DFT results

Task: estimate the PBEsol result for Ge3Si5 [Cm].
Answer: lattice constant a 12.93 Å, lattice constant b 3.902 Å, lattice constant c 6.746 Å, density 3.551 g/cm³, mean distance to the nearest neighbour 2.367 Å and β of the conventional cell 100.0 °

Task: estimate the LDA result for ZrTi3N4Cl4 [Cmm2].
Answer: hole mass (harmonic mean over directions) 0.366 m_e

Measurements on Sn3N4 (Fd-3m) find a nanoindentation hardness of 13 GPa (polycrystal, load 0.003 N, nanoindentation).
Task: estimate the PET-MAD-S 1.6 (machine-learned potential) result for beta-Sn3N4.
Answer: elastic constant C44 30.81 GPa, Poisson's ratio (Hill average) 0.371, Vickers hardness (empirical estimate) 4.964 GPa, longitudinal speed of sound in a polycrystal 5.242 km/s, transverse speed of sound in a polycrystal 2.373 km/s and elastic Debye temperature 311.4 K

Task: estimate the r²SCAN result for Zr2AlC MAX phase [P63/mmc] (-1% uniaxial strain along [0001]).
Answer: mean transverse strain 0.199 %